orthorhombic ZnAlON [Pmc2_1, no. 26]
functional: DD-RSH-CAM with spin-orbit coupling
computed band gap: 4.49 eV

orthorhombic LaPS(001) [Pnma, no. 62]
functional: r2SCAN+rVV10
ionization energy: 5.17 eV

orthorhombic KCuZrSe3 [Cmcm, no. 63], temperature: 300
functional: DFT-r2SCAN
lattice thermal conductivity along c at 300 K by the Boltzmann equation in r2SCAN: 2.01 W/(m K)

YMgGe [P-62m]
functional: DFT-r2SCAN
volume: 22.0 Å³ per atom

tetragonal Ba5Sb2O2 [P4/mmm, no. 123]
functional: evGW0 from r2SCAN
least direct gap by evGW0: 1.36 eV

Sc3TeSe [P21/m], (001) surface
functional: DFT-r2SCAN
surface energy: 0.69 J/m²

hexagonal Fe3Al2Ge(10-10) [P6_3/mmc, no. 194]
functional: r2SCAN+rVV10
work function: 4.68 eV

Bi7Cd16AlSb8O48 [R3]
functional: r2SCANh
computed band gap: 3.20 eV

orthorhombic SrZrO3 [Pnma, no. 62]
functional: PBEsol ΔSCF, scaled to measurement
estimated energy of Ce³⁺'s lowest 4f-5d absorption: 3.93 eV

orthorhombic LaMgAg4 [Cmmm, no. 65]
functional: DFT-r2SCAN
shear modulus: 28 GPa
Young's modulus: 74 GPa

hexagonal HfCu2 [P6/mmm, no. 191]
functional: DFT-r2SCAN
density: 11.48 g/cm³
energy above competing phases: 41 meV/atom
cohesive energy: 4.88 eV/atom
states at Fermi level: 0.41 per eV per atom

dhcp La [P63/mmc], (0001) surface, slab: large
functional: DFT-r2SCAN
adsorption energy of H by r2SCAN: -0.87 eV
adsorption energy of CH3 by r2SCAN: -0.04 eV
adsorption energy of H less that of CH3 by r2SCAN: -0.84 eV